We ran r2SCAN meta-GGA on As substituting for S (next to 4 Zn) in MgZn2S3 [P31m] (1 in 18) and found that its unit cell dimension a is 6.709 Å, its unit-cell edge length c is 6.384 Å, its doped-site bond distance d_avg, averaged over the 4 nearest neighbours is 2.428 Å and its relative change in volume per atom is 0.879 %.

When Ge(Al) in Zr5AlPb2 [C2/c] (1 of 4 replaced) is calculated with r2SCAN meta-GGA, the unit cell dimension a is 12.61 Å, the lattice parameter b is 11.31 Å, the unit-cell edge length c is 5.567 Å, the doped-site bond distance d_avg, averaged over the 10 nearest neighbours is 2.870 Å and the relative change in volume per atom is -0.463 %.

We ran r2SCAN meta-GGA on Al(Zn) in NbPd5Zn [P4/mmm] (1 of 4 replaced) and found that its unit cell dimension a is 3.980 Å, its unit-cell edge length c is 6.896 Å, its doped-site bond distance d_avg, averaged over the 8 nearest neighbours is 2.513 Å and its relative change in volume per atom is -0.224 %.

As measured, Ag (P63/mmc) has a = 2.886, c = 10 Å (diffraction). As measured, Ag (fcc, Fm-3m) has a density of 10.53 g/cm³. When 4H-Ag [P6_3/mmc] is calculated with r2SCAN meta-GGA, the unit cell dimension a is 2.910 Å, the unit-cell edge length c is 9.445 Å, the density is 10.35 g cm⁻³, the ⟨dNN⟩ is 2.898 Å and the shortest interatomic contact is 2.898 Å.

When PbCdSn2Se4 [Pmmm] is calculated with r2SCAN meta-GGA, the unit cell dimension a is 4.204 Å, the lattice parameter b is 6.019 Å and the unit-cell edge length c is 8.445 Å.

We ran r2SCAN meta-GGA on Ta4Co7Ag [R-3m] and found that its unit cell dimension a is 4.765 Å and its unit-cell edge length c is 24.62 Å.

We ran r2SCAN meta-GGA on HfTi2Zn3 [P4/mmm] and found that its unit cell dimension a is 3.174 Å and its unit-cell edge length c is 9.539 Å.

We ran r2SCAN+D3(BJ) on P(S) (site 1 of 3) in PdNb2S6 [C2/m] (1 of 18 replaced) and found that its unit cell dimension a is 11.82 Å, its lattice parameter b is 3.253 Å, its unit-cell edge length c is 9.966 Å, its doped-site bond distance d_avg, averaged over the 3 nearest neighbours is 2.490 Å and its relative change in volume per atom is -0.385 %.

When S(O) in Ca3SiO [Imma] (dopant: S, 25%) is calculated with HSE06 hybrid DFT, the unit cell dimension a is 6.879 Å, the lattice parameter b is 9.691 Å, the unit-cell edge length c is 6.811 Å, the doped-site bond distance d_avg, averaged over the 6 nearest neighbours is 2.646 Å and the relative change in volume per atom is 9.021 %.

When a (110)-cut slab of MgZrZn2 (ca. 9 Å thick) is calculated with DFT (PBEsol), the unit cell dimension a is 4.394 Å, the lattice parameter b is 7.181 Å, the ⟨dNN⟩ is 2.787 Å and the thickness between the outermost atoms is 7.141 Å.

We ran r2SCAN meta-GGA on Cd(Mg) in Mg2AuAg [P4/mmm] (1 of 16 replaced) and found that its unit cell dimension a is 4.567 Å, its unit-cell edge length c is 3.408 Å, its doped-site bond distance d_avg, averaged over the 8 nearest neighbours is 2.892 Å and its relative change in volume per atom is 0.366 %.

When PtPdAgGa [P4mm] is calculated with r2SCAN meta-GGA, the unit cell dimension a is 2.914 Å and the unit-cell edge length c is 7.202 Å.

When S(As) (site 2 of 2) in Ba2GeAs2 [P2_1/c] (1 of 16 replaced) is calculated with r2SCAN meta-GGA, the unit cell dimension a is 8.772 Å, the lattice parameter b is 9.754 Å, the unit-cell edge length c is 7.718 Å, the mean nearest-neighbor distance dNN of the dopant site is 2.392 Å and the relative change in volume per atom is -0.466 %.

We ran DFT (PBEsol) on In(Ga) in RuGa [P4/mmm] (6.25% In doping, -1.5% biaxial strain in the (001) plane) and found that its unit cell dimension a is 2.946 Å, its unit-cell edge length c is 3.068 Å, its doped-site bond distance d_avg, averaged over the 8 nearest neighbours is 2.655 Å and its relative change in volume per atom is 1.008 %.

When In3Al2P4Sb [R3m] is calculated with HSE06 hybrid DFT, the unit cell dimension a is 4.148 Å, the unit-cell edge length c is 50.91 Å, the density is 4.229 g cm⁻³, the ⟨dNN⟩ is 2.503 Å and the shortest interatomic contact is 2.359 Å.

We ran r2SCAN meta-GGA on MoO3 [Pnna] and found that its unit cell dimension a is 5.623 Å, its lattice parameter b is 7.154 Å and its unit-cell edge length c is 5.454 Å.

We ran r2SCAN meta-GGA on Sr(La) in Na2LaBiTe4 [P2/m] (1 of 4 replaced) and found that its unit cell dimension a is 7.909 Å, its lattice parameter b is 4.549 Å, its unit-cell edge length c is 8.014 Å, its doped-site bond distance d_avg, averaged over the 6 nearest neighbours is 3.298 Å and its relative change in volume per atom is 0.154 %.

When Ge substituting for As in SrAuAs [P63/mmc] (1 in 8) is calculated with r2SCAN meta-GGA, the unit cell dimension a is 4.466 Å, the unit-cell edge length c is 8.646 Å, the doped-site bond distance d_avg, averaged over the 3 nearest neighbours is 2.515 Å and the relative change in volume per atom is 0.438 %.

We ran r2SCAN meta-GGA on NaO4I [C2/c] and found that its unit cell dimension a is 7.495 Å, its lattice parameter b is 11.77 Å and its unit-cell edge length c is 5.300 Å.

When Hf3Co2Cu3 [P31m] is calculated with r2SCAN meta-GGA, the unit cell dimension a is 6.637 Å and the unit-cell edge length c is 3.188 Å.

When Si(N) (site 4 of 5) in Sc3GaN4 [Pmmm] (dopant: Si, 12.5%) is calculated with r2SCAN meta-GGA, the unit cell dimension a is 3.200 Å, the lattice parameter b is 4.397 Å, the unit-cell edge length c is 14.51 Å, the doped-site bond distance d_avg, averaged over the 6 nearest neighbours is 2.834 Å and the relative change in volume per atom is 16.62 %.

When Sc5Ir4In [P4/mmm] is calculated with r2SCAN meta-GGA, the unit cell dimension a is 3.135 Å, the unit-cell edge length c is 18.34 Å, the density is 10.21 g cm⁻³, the ⟨dNN⟩ is 2.805 Å and the shortest interatomic contact is 2.758 Å.

When Sn(W) in WV2O6 [P4_2/mnm] (1 of 4 replaced) is calculated with r2SCAN meta-GGA, the unit cell dimension a is 4.591 Å, the unit-cell edge length c is 8.976 Å, the doped-site bond distance d_avg, averaged over the 6 nearest neighbours is 2.064 Å and the relative change in volume per atom is -0.090 %.

Measurements on CoSbS (paracostibite, Pbca) find a density of 6.97 g/cm³ (calculated from X-ray cell). We ran r2SCAN meta-GGA on CoSbS [P21/c] and found that its unit cell dimension a is 6.028 Å, its lattice parameter b is 5.814 Å, its unit-cell edge length c is 6.036 Å, its density is 6.938 g cm⁻³, its ⟨dNN⟩ is 2.352 Å and its interaxial angle β in the conventional cell is 105.7 degrees.

We ran r2SCAN meta-GGA on SrYPt2P2 [P-3m1] and found that its unit cell dimension a is 4.115 Å and its unit-cell edge length c is 8.386 Å.

We ran r2SCAN meta-GGA on Lu2ScAlO6 [C2/m] and found that its unit cell dimension a is 9.272 Å, its lattice parameter b is 5.365 Å and its unit-cell edge length c is 5.310 Å.

In experiments on NbCo2Al (Fm-3m), a = 5.94 Å. When Heusler NbCo2Al [Fm-3m] is calculated with DFT (PBEsol), the unit cell dimension a is 5.895 Å, the density is 7.708 g cm⁻³, the ⟨dNN⟩ is 2.553 Å and the shortest interatomic contact is 2.553 Å.

When Hf(Mo) (site 4 of 5) in TiMo11 [C2/m] (1 of 33 replaced) is calculated with r2SCAN meta-GGA, the unit cell dimension a is 4.474 Å, the lattice parameter b is 13.37 Å, the unit-cell edge length c is 6.315 Å, the doped-site bond distance d_avg, averaged over the 8 nearest neighbours is 2.785 Å and the relative change in volume per atom is 0.824 %.

When Rh5InAl4 [P4/mmm] is calculated with r2SCAN meta-GGA, the unit cell dimension a is 2.968 Å and the unit-cell edge length c is 15.75 Å.

Experimentally, TiS (P63/mmc) has a = 3.299, c = 6.38 Å (NiAs type, 298 K). When TiS [P63/mmc] is calculated with DFT (PBEsol), the unit cell dimension a is 3.206 Å and the unit-cell edge length c is 6.409 Å.

When Hf(Nb) (site 1 of 2) in ZrNb2WN4 [P3m1] (1 of 8 replaced) is calculated with r2SCAN meta-GGA, the unit cell dimension a is 2.989 Å, the unit-cell edge length c is 11.24 Å, the doped-site bond distance d_avg, averaged over the 6 nearest neighbours is 2.229 Å and the relative change in volume per atom is 0.478 %.

We ran r2SCAN meta-GGA on CoNiCu3Al5 [P4mm] and found that its unit cell dimension a is 2.907 Å, its unit-cell edge length c is 14.62 Å, its density is 5.956 g cm⁻³, its ⟨dNN⟩ is 2.501 Å and its shortest interatomic contact is 2.452 Å.